* Ga4AsN3 (P-43m): r²SCAN0 (remark: doubtful: the k-mesh, or the interpolation on it, may be too coarse) theoretical lowest direct band-gap energy E_dir 0.890 eV
* SnGe2SiO8 (Imm2): PBEsol density 6.005 g/cm³, average nearest-neighbor distance 1.855 Å, a-axis length 6.244 Å, lattice parameter b 6.362 Å, unit-cell edge length c 11.70 Å
* BiSbO4 (Cmmm): PBE+D3 atomic volume 14.9 Å³/atom; vs experiment: BiSbO4 (C2/c): volume = 12.86 Å³/atom (293 K, diffraction)
* Al2YLaO6 (I-42m): HSE06@PBE theoretical lowest direct band-gap energy E_dir 5.459 eV
* MnCdO2 (R-3m), (0001) plane strained biaxially by +2.25%: PBE (remark: not the ground state; doubtful) density of states within about 0.2 eV of the Fermi energy 0.141 states/eV per atom, near-E_F spin polarization 84.71 %
* CuLiCsF4 (P4/mmm): r2SCAN density of states within about 0.2 eV of the Fermi energy 0.100 states/eV per atom, near-E_F spin polarization -100 %, max. atomic spin moment m_s 0.762 Bohr magnetons
* VNbSr2O7 (Cmc2_1): r2SCAN max. atomic spin moment m_s 0.000 Bohr magnetons
* NbTiBa2O6 (P4/mmm): SevenNet-l3i5 (machine-learned potential) G_VRH 85.21 GPa, E_Hill 216.3 GPa, elastic constant C11 279.0 GPa, elastic constant C12 98.55 GPa, elastic constant C13 96.61 GPa, elastic constant C33 264.5 GPa
* SnNbS2Se2 (Cm): PBE+D3(BJ) average distance from the Sn site to its 6 nearest neighbors 2.814 Å
* SrGa3 (Pm-3m): PBEsol bulk modulus 45 GPa
* Te (Cmmm): PBE+D3(BJ) atomic volume 31.8 Å³/atom; vs experiment: Te (P3221): volume = 33.77 Å³/atom (diffraction)
* PbCoCr2 (Fm-3m): optB86b-vdW enthalpy of formation 0.70 eV/atom
* Na2Ca2AsSb (P4mm): PBE enthalpy of formation -0.71 eV/atom
* SnS, free-standing 2D crystal, +3% in-plane biaxial strain: HSE06@PBE theoretical energy band gap 1.90 eV
* Ga2ZnNi (P-3m1): optB86b-vdW density of states at the Fermi level 0.519 states/eV per atom, average v_F 7.778 10⁵ m/s
* AuMnAs (P4/nmm): PET-OMat-S (machine-learned potential) (remark: not the ground state) lowest zone-center optical phonon frequency (negative if imaginary) 18.72 cm-1
* Sn3Sb4 (P6_3/m): LDA enthalpy of formation 0.24 eV/atom
* CaB2CrO6 (R-3): PBE enthalpy of formation -2.43 eV/atom
* GaHgTe2 (P-6m2), fixed InGaTe2 cell: PBE+D3 density of states within about 0.2 eV of the Fermi energy 0.470 states/eV per atom
* Re2Nb (P-3m1): revPBE density of states within about 0.2 eV of the Fermi energy 0.844 states/eV per atom, average v_F 5.054 10⁵ m/s
* BiNa6SbO8 (P2): MACE-MPA-0 (machine-learned potential) atomic volume 13.2 Å³/atom
* Sn2AgLi (P-3m1), 1 GPa: PBE change in cell volume -3.340 %
* V2NbTaO10 (Pm), ε_[010] = +2%, uniaxial: MACE-MPA-0 (machine-learned potential) atomic volume 13.7 Å³/atom
* CoZrH2 (Cmmm): PET-OMat-S (machine-learned potential) G_VRH 67.78 GPa, E_Hill 177.2 GPa, isotropic Poisson ratio (VRH) 0.307, longitudinal sound velocity v_l (polycrystalline) 5.829 km s⁻¹, v_t (polycrystal) 3.075 km s⁻¹, elastic Debye temperature θ_D 495.5 K
* Ti2Ga (P63/mmc), +2% uniaxial strain along [11-20]: LDA density of states within about 0.2 eV of the Fermi energy 1.230 states/eV per atom
* Sn2VS6, free-standing 2D crystal: PBE (remark: doubtful) vacuum work function 5.87 eV
* NbHfCN (P3m1), fixed VNbCN cell: PBE average nearest-neighbor distance 2.137 Å, average distance from the Hf site to its 6 nearest neighbors 2.174 Å
* Al5GaN3P3 (Cm): PBE0@PBE theoretical lowest direct band-gap energy E_dir 1.719 eV
* Mn2Fe2N (Cmmm): PW91 theoretical energy band gap 0.00 eV
* CoRu2Si6 (Immm), on the lattice of CoNi2Si6: SCAN density of states within about 0.2 eV of the Fermi energy 0.293 states/eV per atom
* GaI3O9 (P6_3), (0001) plane strained biaxially by +3.6%: PBE out-of-plane strain normal to (0001) -3.872 %
* SnTiSr2O6 (I4/m), ε_[001] = +1%, uniaxial: PBE (remark: doubtful) reciprocal of the direction-averaged inverse hole effective mass 1.808 m₀